First-principles data

compound	symmetry	case	method	remark	result	experimental value
Ru3IrO8	C2/m	+0.75% equibiaxial strain in (001)	r²SCAN	-	density of electronic states g(E) within roughly 0.4 eV on either side of the Fermi level 0.479 states/eV per atom; E(ε) − E(0) 1.135 meV per atom; mean biaxial stress (tension positive) 2.437 GPa	-
HfZrNi2Al2	P-62m	-	GGA-PBEsol	-	density of electronic states g(E) within roughly 0.4 eV on either side of the Fermi level 0.517 states/eV per atom	-
Sc5PtSb3	P63/mcm	-	GGA-PBEsol	-	density of electronic states g(E) within roughly 0.4 eV on either side of the Fermi level 0.924 states/eV per atom	-
δ-molybdenum mononitride	P63mc	-3% [1-100] uniaxial strain	optB86b-vdW	doubtful: the cells may differ in a second way, such as a distortion that only some of them made, so their differences needn't come from the stated change	density of electronic states g(E) within roughly 0.4 eV on either side of the Fermi level 0.421 states/eV per atom	-
iron(II) oxide (FeO)	I-4m2	external pressure of 6 GPa	revPBE	-	density of electronic states g(E) within roughly 0.4 eV on either side of the Fermi level 0.988 states/eV per atom; largest on-site spin moment 2.554 μ_B	FeO (Fm-3m): ordered moment = 4.03 μB (for Fe, for the composition Fe₀.₉₉O, at 8 K, by neutron diffraction, on a powder)
W3MoGe2Si6	C2/m	-	r²SCAN	-	density of electronic states g(E) within roughly 0.4 eV on either side of the Fermi level 0.119 states/eV per atom	-
Pb6C5	C2/m	-	GGA-PBEsol	-	density of electronic states g(E) within roughly 0.4 eV on either side of the Fermi level 0.433 states/eV per atom	-
IrCoSi	Pm	-	r²SCAN+rVV10	-	density of electronic states g(E) within roughly 0.4 eV on either side of the Fermi level 0.537 states/eV per atom; spin polarization ratio near the Fermi energy -30.19 %; largest on-site spin moment 1.715 μ_B	-
Ge3Sb2Se3Te3	C2/m	-	optB88-vdW	-	density of electronic states g(E) within roughly 0.4 eV on either side of the Fermi level 0.261 states/eV per atom	-
Pt7PdGeSi7	Pm	+1% biaxial strain in the (001) plane	GGA-PBEsol	-	density of electronic states g(E) within roughly 0.4 eV on either side of the Fermi level 0.249 states/eV per atom; E(ε) − E(0) 2.575 meV per atom; mean biaxial stress (tension positive) 2.614 GPa	-
ScMnCo	Amm2	-2% equibiaxial strain in (100)	GGA-PBE	-	density of electronic states g(E) within roughly 0.4 eV on either side of the Fermi level 1.047 states/eV per atom; spin polarization ratio near the Fermi energy 0.28 %; largest on-site spin moment 2.071 μ_B; E(ε) − E(0) 9.465 meV per atom; mean biaxial stress (tension positive) -5.602 GPa	-
Pd3Ni4	R-3m	ferromagnetic configuration	GGA-PBE	-	density of electronic states g(E) within roughly 0.4 eV on either side of the Fermi level 1.447 states/eV per atom; spin polarization ratio near the Fermi energy -60.98 %; largest on-site spin moment 0.774 μ_B	-
chromium diantimonide (CrSb2)	Fdd2	+3% equibiaxial strain in (010)	LDA	-	density of electronic states g(E) within roughly 0.4 eV on either side of the Fermi level 0.374 states/eV per atom; largest on-site spin moment 3.209 μ_B	unstrained CrSb2 (marcasite/loellingite type, Pnnm): ordered moment = 1.94 μB (for Cr, 4 K, neutron diffraction)
alpha-tin monoxide	-	-	LDA	-	density of electronic states g(E) within roughly 0.4 eV on either side of the Fermi level 0.061 states/eV per atom	-
Mo2TiVO8	Pmmm	-	r²SCAN	doubtful: the cell isn't fully relaxed	density of electronic states g(E) within roughly 0.4 eV on either side of the Fermi level 0.461 states/eV per atom; spin polarization ratio near the Fermi energy 31.32 %; largest on-site spin moment 1.426 μ_B	-
thiospinel iron indium sulfide	-	-	r²SCAN	-	density of electronic states g(E) within roughly 0.4 eV on either side of the Fermi level 0.333 states/eV per atom; spin polarization ratio near the Fermi energy -99.97 %; largest on-site spin moment 3.345 μ_B	-
RhCo3Ni4Al8	P4/mmm	shear strain of +1.5% between the [110] and [001] directions	GGA-PBE	-	density of electronic states g(E) within roughly 0.4 eV on either side of the Fermi level 0.506 states/eV per atom	-
tellurium (Te)	C2/m	external pressure of 0.5 GPa	GGA-PBEsol	doubtful: the k-mesh, or the interpolation on it, may be too coarse	density of electronic states g(E) within roughly 0.4 eV on either side of the Fermi level 0.447 states/eV per atom	-
Nb4MnC2S4	P2/m	-	GGA-PBEsol	-	density of electronic states g(E) within roughly 0.4 eV on either side of the Fermi level 0.448 states/eV per atom; spin polarization ratio near the Fermi energy -12.19 %; largest on-site spin moment 1.566 μ_B	-
GaAl2As3	Cmcm	external pressure of 6 GPa	MS2	-	density of electronic states g(E) within roughly 0.4 eV on either side of the Fermi level 0.329 states/eV per atom	-
Ti2Ta2NbVC6	Amm2	-3% [001] uniaxial strain	r²SCAN	-	density of electronic states g(E) within roughly 0.4 eV on either side of the Fermi level 0.374 states/eV per atom; E(ε) − E(0) 18.71 meV per atom; uniaxial stress (tension positive) -19.88 GPa	-
In4SbBi3	I4mm	-	GGA-PBE	-	density of electronic states g(E) within roughly 0.4 eV on either side of the Fermi level 0.346 states/eV per atom	-
zirconium diphosphide (ZrP2)	Pnma	+2% [010] uniaxial strain	GGA-PBE	-	density of electronic states g(E) within roughly 0.4 eV on either side of the Fermi level 0.176 states/eV per atom; E(ε) − E(0) 4.035 meV per atom; uniaxial stress (tension positive) 3.775 GPa	-
Si7C4Ge3	R3m	at 6 GPa	PBE+D2	-	density of electronic states g(E) within roughly 0.4 eV on either side of the Fermi level 0.238 states/eV per atom	-
MoSn3S8	R-3m	-	r²SCAN	-	density of electronic states g(E) within roughly 0.4 eV on either side of the Fermi level 0.449 states/eV per atom	-
Lu2CoAl8	P4/mmm	+0.75% shear strain between [100] and [001]	GGA-PBE	-	density of electronic states g(E) within roughly 0.4 eV on either side of the Fermi level 0.316 states/eV per atom	-
NiVTe4	P21/m	-	GGA-PBE	-	density of electronic states g(E) within roughly 0.4 eV on either side of the Fermi level 0.565 states/eV per atom	-
vanadium diselenide (VSe2)	Pa-3	external pressure of 3 GPa	GGA-PBEsol	doubtful	density of electronic states g(E) within roughly 0.4 eV on either side of the Fermi level 0.797 states/eV per atom; spin polarization ratio near the Fermi energy 19.00 %	-
TiMo2TaTe8	Pmm2	-	LDA	-	density of electronic states g(E) within roughly 0.4 eV on either side of the Fermi level 0.631 states/eV per atom	-
CGeSi	P3m1	-	RPBE	-	density of electronic states g(E) within roughly 0.4 eV on either side of the Fermi level 0.153 states/eV per atom	-
PtNi3Ge4	Pmc21	-	LDA	-	density of electronic states g(E) within roughly 0.4 eV on either side of the Fermi level 0.295 states/eV per atom	-
Ag2CuIn	P3m1	external pressure of 2 GPa	GGA-PBE	-	density of electronic states g(E) within roughly 0.4 eV on either side of the Fermi level 0.294 states/eV per atom	-